DFT results

Formula & Symmetry & System & Theory & Remark & Result & experiment \\
\hline
Hf5Cd & P4/mmm & -1% uniaxial strain along [100] & LDA & - & calculated band-gap energy 0.0 eV & - \\
monoclinic arsenic selenide & #12 & -3% strain applied along the [100] axis & HSE06+D3(BJ) & - & volume 22 A^3/atom & unstrained As2Se3 (C2/m): volume = 23.13 Å³/atom (diffraction) \\
rhombohedral CP2Sr & #166 & - & PBEsol & without LO-TO splitting & highest optical phonon frequency at Γ 1278 cm⁻¹ & - \\
orthorhombic lutetium platinum phosphide LuPtP & #38 & - & HSE12s & - & calculated band-gap energy 0.0 eV & - \\
cubic sodium antimonide & #225 & +1% [001] uniaxial strain, lateral dimensions fixed & revM06 & - & calculated smallest valence-to-conduction band gap at the same k-point 2.628 eV; total energy per atom referenced to zero strain -0.063 meV per atom; uniaxial stress (+ tensile, − compressive) 0.241 GPa & unstrained Na3Sb (α, P63/mmc): band gap = 1.1 eV \\
orthorhombic intermetallic VAg3Au & #63 & - & PBEsol & not the ground state; doubtful & enthalpy of formation 0.2 eV/atom & - \\
monoclinic As2OSe2 & #12 & - & r2SCAN+D3(BJ) & doubtful & min. optical phonon freq. at Γ (imag. as negative) -239.7 cm⁻¹ & - \\
orthorhombic rubidium magnesium oxide Rb2MgO2 & #72 & - & PBEsol & - & volume 19 A^3/atom & - \\
NbPd2 & Immm & -2% biaxial strain in the (100) plane & r2SCAN & - & largest Nb–ligand distance in the first coordination shell 2.897 Å; lattice strain Δd/d0 of the (100) planes 2.456 % & - \\
AuSn2 & Pnnm & +4.5% biaxial strain in the (010) plane, other dimensions held & PBEsol & - & N(E) within ~0.2 eV of EF 0.472 states/eV per atom; total energy per atom referenced to zero strain 37.14 meV per atom; average in-plane stress (tensile positive) 4.396 GPa & - \\
rock salt magnesium selenide & #225 & -4.5% [111] uniaxial strain, lateral dimensions fixed & HSE06 & - & calculated smallest valence-to-conduction band gap at the same k-point 3.525 eV & unstrained MgSe (zincblende, F-43m): band gap = 4.0 eV \\
LuNbO4 & Cmc21 & - & MACE-MPA-0 (machine-learned potential) & - & volume 13 A^3/atom & - \\
La3AuGa2 & P4/mmm & -2.25% biaxial strain in the (001) plane & r2SCAN & - & N(E) within ~0.2 eV of EF 0.802 states/eV per atom; total energy per atom referenced to zero strain 4.369 meV per atom; average in-plane stress (tensile positive) -1.247 GPa & - \\
orthorhombic Al4InP3Se3 & #25 & using the Al4GaP3Se3 cell parameters & r2SCAN+D3(BJ)-ATM & - & calculated smallest valence-to-conduction band gap at the same k-point 1.532 eV & - \\
rhombohedral AsB3GaN3 & #160 & - & PET-OMAD-S (machine-learned potential) & - & min. optical phonon freq. at Γ (imag. as negative) 103.2 cm⁻¹ & - \\
orthorhombic intermetallic CaYAu2Ga4 & #38 & - & AM05 & doubtful: it includes the strain energy of another functional's geometry & enthalpy of formation -0.7 eV/atom & - \\
trigonal Al3As2P & #156 & - & LDA & - & volume 22 A^3/atom & - \\
orthorhombic scandium aluminum phosphide Sc2AlP & #63 & - & rVV10 & doubtful: it includes the strain energy of another functional's geometry & enthalpy of formation -0.9 eV/atom & - \\
rhombohedral Bi2SSn2Te4 & #160 & - & rVV10 & - & enthalpy of formation -0.3 eV/atom & - \\
tetragonal intermetallic Ta2Al & #139 & - & PET-MAD-S 1.6 (machine-learned potential) & - & volume 17 A^3/atom & - \\
rhombohedral SSe3TeZn5 & #160 & - & r2SCAN+rVV10 & - & conduction-band effective mass 0.14 mₑ & - \\
rhombohedral cobalt silver oxide Co3Ag3O4 & #166 & - & HSE06 & not the ground state & total magnetic moment per atom 0.8 μ_B/atom & - \\
rhombohedral scandium gallium aluminum nitride Sc4GaAl3N8 & #160 & using the Sc4InAl3N8 cell parameters & HSE06 & - & calculated smallest valence-to-conduction band gap at the same k-point 2.212 eV & - \\
monoclinic lithium hafnium platinum oxide Li4HfPtO6 & #5 & - & PBEsol & - & conduction-band effective mass 2.19 mₑ & - \\